DFT results

trigonal cobalt antimonate [P-31m] was studied in N12, where its atomic volume equals 11.3 Å^3/atom. In experiments on CoSb2O6 (P42/mnm), the volume is 11.14 Å³/atom (diffraction). Mn7Ru [Im-3m] was studied in DFT-LDA (remark: doubtful), where its atomic volume equals 10.7 Å^3/atom. Within vdW-DF2, monoclinic AgPtO2 [P2/m] is found to have an atomic volume of 15.1 Å^3/atom. orthorhombic NiW3Mo2 [Amm2] (pressure: 8 GPa) was studied in r²SCAN, where its atomic volume equals 14.8 Å^3/atom. Within r²SCAN, tetragonal AlLu4Mg3 [P4/mmm] (under biaxial strain of -1.2% in the (001) plane) is found to have an atomic volume of 24.3 Å^3/atom. monoclinic CdPb4Te5 [C2/m] was studied in GGA-PBEsol, where its atomic volume equals 32.1 Å^3/atom. trigonal Nb6Ti7Li2O30 [P3] was studied in PET-OMat-S+D3(BJ) (machine-learned potential), where its atomic volume equals 12.0 Å^3/atom. Within r²SCAN, V4N [Pm-3m] (+0.5% biaxial strain in the (110) plane) is found to have an atomic volume of 11.9 Å^3/atom. Within SCAN+rVV10, SrAg6Sn2 [P4/mmm] is found to have an atomic volume of 21.5 Å^3/atom. Within WC, cubic NbSn3N [Pm-3m] is found to have an atomic volume of 19.0 Å^3/atom. Within r²SCAN, TiWNiAl5 [P2] is found to have an atomic volume of 14.5 Å^3/atom. PdSiS [Pca21] was studied in MS-B86bl, where its atomic volume equals 16.4 Å^3/atom. tetragonal iron digermanide [I4/mcm] (ε_[001] = +1.5%, uniaxial) was studied in PET-OMat-S (machine-learned potential), where its atomic volume equals 14.7 Å^3/atom. Within r²SCAN, monoclinic TiCaAs2O8 [C2/m] is found to have an atomic volume of 13.1 Å^3/atom. hexagonal CoPt2TiGe2 [P-6m2] (pressure: 9 GPa) was studied in PET-OMat-S (machine-learned potential), where its atomic volume equals 14.1 Å^3/atom. rhombohedral CrVO2 [R-3m] was studied in GGA-PBEsol (remark: not the ground state), where its atomic volume equals 10.1 Å^3/atom. tetragonal SrLi2GeSe4 [I-42m] (pressure: 2 GPa) was studied in CHGNet 0.3.0 (machine-learned potential), where its atomic volume equals 22.7 Å^3/atom. trigonal Al2Zn2MgCa [P-3m1] was studied in SevenNet-0 (machine-learned potential), where its atomic volume equals 20.1 Å^3/atom. Within r2SCAN+D3(BJ), C16H4Cl4N4 [P-1] (at 1.5 GPa) is found to have an atomic volume of 11.4 Å^3/atom. Measurements on C16H4Cl4N4 (P-1) at ambient pressure find a volume of 12.89 Å³/atom (296 K, diffraction). Within MACE-MPA-0 (machine-learned potential), MnGe [P213] (+1.5% uniaxial strain along [001]) is found to have an atomic volume of 13.6 Å^3/atom. Within GGA-PBEsol, orthorhombic AlCd2AgSe4 [Fmm2] (remark: doubtful: it relaxed to a cell whose proportions differ from the given one's by over 8%) is found to have an atomic volume of 26.1 Å^3/atom. Within WC, Ru3Ge [Fm-3m] is found to have an atomic volume of 13.8 Å^3/atom. Within r²SCAN, monoclinic Ga2AlIn2P4As [Cm] (ε_[100] = -1.2%, uniaxial) is found to have an atomic volume of 22.6 Å^3/atom. tetragonal carbon ditelluride [P4_2/mnm] (pressure: 0.5 GPa) was studied in rVV10, where its atomic volume equals 33.5 Å^3/atom. orthorhombic Zr4MgN5 [Immm] (under biaxial strain of +1.5% in the (001) plane) was studied in GGA-PBEsol, where its atomic volume equals 11.8 Å^3/atom. Ga6AlBN4As4 [P1] was studied in vdW-DF2 (remark: doubtful: this method may have relaxed the cell to another structure than the given one), where its atomic volume equals 17.8 Å^3/atom. orthorhombic Au2Ru3Sc6 [Immm] was studied in r²SCAN, where its atomic volume equals 18.5 Å^3/atom. trigonal Mn4SrBaO8 [P-31m] was studied in r²SCAN, where its atomic volume equals 15.0 Å^3/atom. tetragonal VLaS4 [I4_1/a] was studied in GGA-PBEsol, where its atomic volume equals 22.8 Å^3/atom. trigonal V2WS2Se4 [P3m1] (spin polarisation off) was studied in rev-vdW-DF2, where its atomic volume equals 19.7 Å^3/atom. Within vdW-DF2, TiMo3SSe7 [Pm] is found to have an atomic volume of 23.3 Å^3/atom. Within r²SCAN, monoclinic In4SiO8 [C2/m] (pressure: 12 GPa) is found to have an atomic volume of 11.7 Å^3/atom.